When AuC$_{4}$N$_{3}$ (space group P2$_{1}$/m) is calculated with r2SCAN, of the electrons alone, the birefringence δ is 0.612 and the RI is 1.905. We ran r2SCAN, of the electrons alone, at long wavelengths on Sb3S4Cl (space group C2/m) and found that its birefringence δ is 0.578 and its RI is 4.006. We ran r2SCAN, of the electrons alone, at long wavelengths on Ti(SeO$_{3}$)(SeO$_{4}$) (space group P3) and found that its birefringence δ is 0.225 and its RI is 1.964. When RuSi$_{4}$P$_{4}$ (space group P1) is calculated with r2SCAN, of the electrons alone, at long wavelengths, the birefringence δ is 0.102 and the RI is 3.671. When Ba$_{2}$PtTe (space group Fm-3m) is calculated with r2SCAN, of the electrons alone, at long wavelengths, the birefringence δ is 0.000 and the RI is 3.367. When Pb$_{3}$TeSe$_{2}$ (space group P-3m1) is calculated with r2SCAN, of the electrons alone, at long wavelengths, the birefringence δ is 0.045 and the RI is 4.412. When rhombohedral AuLi3Te2 (space group R-3c) is calculated with r2SCAN, of the electrons alone, at long wavelengths, the birefringence δ is 0.815 and the RI is 2.637. When KAgTe (space group P4/nmm) is calculated with r2SCAN, of the electrons alone, at long wavelengths, the birefringence δ is 0.290 and the RI is 2.443. We ran r2SCAN, of the electrons alone, at long wavelengths on orthorhombic C6N6OsZn2 (space group Immm) and found that its birefringence δ is 0.106 and its RI is 1.619. We ran r2SCAN, of the electrons alone, at long wavelengths on KN$_{3}$ (space group C2/m) and found that its birefringence δ is 0.404 and its RI is 1.584. In the lab, KN3 (I4/mcm) shows a size of the birefringence of 0.14 (at 589 nm, approximate value). When CsBi2CuS4 (space group Cmc21) is calculated with r2SCAN, of the electrons alone, at long wavelengths, the birefringence δ is 0.334 and the RI is 3.279. When ZnBeSi2O6 (space group R-3) is calculated with r2SCAN, of the electrons alone, at long wavelengths, the birefringence δ is 0.012 and the RI is 1.583. We ran r2SCAN, of the electrons alone, at long wavelengths on Cs2TeI2Cl4 (space group C2/m) and found that its birefringence δ is 0.343 and its RI is 1.971. We ran r2SCAN, of the electrons alone, at long wavelengths on RbBr5 (space group P63/mmc) and found that its birefringence δ is 2.240 and its RI is 2.530. We ran r2SCAN, of the electrons alone, at long wavelengths on KAuSe (space group Pmma) and found that its birefringence δ is 0.767 and its RI is 2.162. We ran r2SCAN, of the electrons alone, at long wavelengths on Li$_{2}$AuAlP$_{2}$ (space group Ibam) and found that its birefringence δ is 1.016 and its RI is 3.260. We ran r2SCAN, of the electrons alone, at long wavelengths on SnICl (space group Pnma) and found that its birefringence δ is 0.370 and its RI is 2.459. We ran r2SCAN, of the electrons alone, at long wavelengths on chalcopyrite ZnGeAs$_{2}$ and found that its birefringence δ is 0.072 and its RI is 3.650. As measured, it has a refractive index of 3.5 (experimental value quoted from a compilation). We ran r2SCAN, of the electrons alone, at long wavelengths on Sr$_{3}$Ru(CN)$_{4}$ (space group P1) and found that its birefringence δ is 0.335 and its RI is 2.274. We ran r2SCAN, of the electrons alone, at long wavelengths on TlAgSe (space group F-43m) and found that its birefringence δ is 0.000 and its RI is 4.882. We ran r2SCAN, of the electrons alone, at long wavelengths on NbO$_{2}$I (space group Pnma) and found that its birefringence δ is 0.226 and its RI is 2.518. When CuBeF4 (space group P21/c) is calculated with PBEsol+U, of the electrons alone, at long wavelengths, the birefringence δ is 0.050 and the RI is 1.500. We ran r2SCAN, of the electrons alone, at long wavelengths on AlVO$_{4}$ (space group Cmcm) and found that its birefringence δ is 0.085 and its RI is 1.968. When B1 PbSe is calculated with r2SCAN, of the electrons alone, at long wavelengths, the birefringence δ is 0.000 and the RI is 4.193. In experiments on it, the refractive index is 4.59 (at 3000 nm, 298 K, reflection coefficient).